Computed values

## La2 S2 Te1 (Immm, no. 71)
PET-OMAD-S (machine-learned potential) results
cell volume per atom: 35.3 Å3/atom

## Cl1 I1 O2 Sc2 (P4mm, no. 99)
DFT (r2SCAN) results
cell volume per atom: 19.2 Å3/atom

## MoNi (P21/m)
DFT-LDA results
cell volume per atom: 12.5 Å3/atom

## Ag1 Cu4 Y1 (F-43m, no. 216)
PET-OMat-S (machine-learned potential) results
cell volume per atom: 15.2 Å3/atom

## InGa2N2As (Cm)
hybrid DFT (HSE06) results
cell volume per atom: 15.9 Å3/atom

## WTa3 (Cmmm)
r2SCAN+SOC results
cell volume per atom: 17.4 Å3/atom

## Al3 P1 Sb2 (I-4m2, no. 119), at 6 GPa
DFT (r2SCAN) results
cell volume per atom: 24.2 Å3/atom

## Li2 Sr1 (P6/mmm, no. 191)
hybrid DFT (HSE06) results
cell volume per atom: 34.3 Å3/atom

## Cu5 Ti1 (F-43m, no. 216)
EAM (force field) results
cell volume per atom: 13.1 Å3/atom

## S6 Se1 Te1 Zn8 (Pm, no. 6)
MACE-MPA-0 (machine-learned potential) results
cell volume per atom: 21.7 Å3/atom

## Te (R-3, no. 148), at 1 GPa
WC results
cell volume per atom: 32.7 Å3/atom
measured: Te (P3121) at ambient pressure: volume 34.00 Å³/atom (diffraction)

## In1 Pt2 (P-1, no. 2)
DFT (r2SCAN) results
cell volume per atom: 16.7 Å3/atom